Computed values

When Zr5CdPb3 intermetallic (P6_3/mcm) is calculated with GGA-PBEsol, the atomic volume is 22 Å^3/atom.
We ran r²SCAN on In2AgPSe2 (I-4m2) and found that its atomic volume is 27 Å^3/atom.
When BiIn3SSeTe4 (Cm) is calculated with LDA, the atomic volume is 28 Å^3/atom.
When WSO2 (P4/mmm) is calculated with SOGGA, the atomic volume is 17 Å^3/atom.
When GaInSeTe (P6_3mc) is calculated with PET-MAD-S 1.6+D3(BJ) (machine-learned potential), the atomic volume is 30 Å^3/atom.
When Ag2S (silver sulfide) (P2_12_12_1) is calculated with PET-OMAD-S (machine-learned potential), the atomic volume is 17 Å^3/atom. As measured, Ag2S (P21/c) has a volume of 17.97 Å³/atom (diffraction).
When Ca3PBr2Cl (P4/mmm) is calculated with HSE, the atomic volume is 28 Å^3/atom.
We ran SevenNet-l3i5+D3(BJ) (machine-learned potential) on CdHg4Te5 (cadmium mercury telluride) (Imm2) and found that its atomic volume is 35 Å^3/atom.